| formula | space group | method | result | experiment |
|---|---|---|---|---|
| ordered In$_{0.5}$Al$_{0.5}$Sb | P-4m2 | PET-MAD-S 1.6+D3(BJ) (machine-learned potential) | polycrystalline shear modulus in the Voigt-Reuss-Hill approximation 22.34 GPa; E$_{VRH}$ 58.01 GPa; c$_{11}$ 82.98 GPa; c$_{12}$ 23.34 GPa; c$_{13}$ 37.97 GPa; c$_{33}$ 66.76 GPa | - |
| wurtzite AlN | P63mc | MACE-MPA-0 (machine-learned potential) | polycrystalline shear modulus in the Voigt-Reuss-Hill approximation 107.5 GPa; E$_{VRH}$ 267.8 GPa; c$_{11}$ 360.7 GPa; c$_{12}$ 133.0 GPa; c$_{13}$ 90.20 GPa; c$_{33}$ 262.6 GPa | shear modulus = 131 GPa, Young's modulus = 345 GPa (298 K), C11 = 390 GPa (hexagonal, single crystal, extracted by fitting measured SAW data, surface acoustic wave velocities), C12 = 149 GPa (wurtzite, 298 K), C13 = 100 GPa, C33 = 388.5 GPa (single crystal, ultrasonic pulse-echo) |
| ordered PdGe$_{0.5}$Si$_{0.5}$ | Pmc2$_{1}$ | MACE-MPA-0 (machine-learned potential) | polycrystalline shear modulus in the Voigt-Reuss-Hill approximation 49.78 GPa; E$_{VRH}$ 131.6 GPa; Poisson's ratio (Voigt–Reuss–Hill average) 0.322; polycrystalline longitudinal sound velocity 4.757 km s⁻¹; v$_{t}$ (polycrystal) 2.436 km s⁻¹; θ$_{D}$ from elastic constants 325.7 K | - |
| In2Ga2PAs2Sb | Pm | MACE-MPA-0 (machine-learned potential) | polycrystalline shear modulus in the Voigt-Reuss-Hill approximation 24.49 GPa; E$_{VRH}$ 63.71 GPa; Γ-point frequency of the computational cell's topmost phonon branch 303.2 cm⁻¹; ΔH$_{mix}$ relative to Ga$_{4}$PAs$_{2}$Sb (Pm) and In$_{4}$PAs$_{2}$Sb (Pm) 14.27 meV atom⁻¹; Poisson's ratio (Voigt–Reuss–Hill average) 0.301; estimated Vickers hardness (empirical correlation) 3.698 GPa | - |
| Al$_{4}$GeO$_{8}$ | C2/m | MACE-MPA-0 (machine-learned potential) | polycrystalline shear modulus in the Voigt-Reuss-Hill approximation 95.33 GPa; E$_{VRH}$ 240.8 GPa; Poisson's ratio (Voigt–Reuss–Hill average) 0.263; polycrystalline longitudinal sound velocity 8.764 km s⁻¹; v$_{t}$ (polycrystal) 4.969 km s⁻¹; θ$_{D}$ from elastic constants 758.3 K | - |
| cubic perovskite CaSnO3 | Pm-3m | PBEsol | polycrystalline shear modulus in the Voigt-Reuss-Hill approximation 87.13 GPa; E$_{VRH}$ 221.6 GPa; c$_{11}$ 320.7 GPa; c$_{12}$ 81.96 GPa; c$_{44}$ 70.44 GPa; Poisson's ratio (Voigt–Reuss–Hill average) 0.271 | CaSnO3 (Pnma): shear modulus = 88 GPa (powder, ultrasonic interferometry) |
| In$_{2}$AlBO$_{6}$ | R32 | MACE-MPA-0 (machine-learned potential) | polycrystalline shear modulus in the Voigt-Reuss-Hill approximation 52.97 GPa; E$_{VRH}$ 141.0 GPa; Γ-point frequency of the computational cell's topmost phonon branch 1079 cm⁻¹; Poisson's ratio (Voigt–Reuss–Hill average) 0.331; polycrystalline longitudinal sound velocity 6.375 km s⁻¹; v$_{t}$ (polycrystal) 3.205 km s⁻¹ | - |
| Hf4TiCrN6 | Cmmm | PET-OMat-S (machine-learned potential) | polycrystalline shear modulus in the Voigt-Reuss-Hill approximation 142.1 GPa; E$_{VRH}$ 357.2 GPa; Γ-point frequency of the computational cell's topmost phonon branch 668.4 cm⁻¹; ΔH$_{mix}$ relative to Hf$_{2}$TiN$_{3}$ (I4/mmm) and Hf$_{2}$CrN$_{3}$ (I4/mmm) 11.24 meV atom⁻¹; Poisson's ratio (Voigt–Reuss–Hill average) 0.257; polycrystalline longitudinal sound velocity 6.215 km s⁻¹ | - |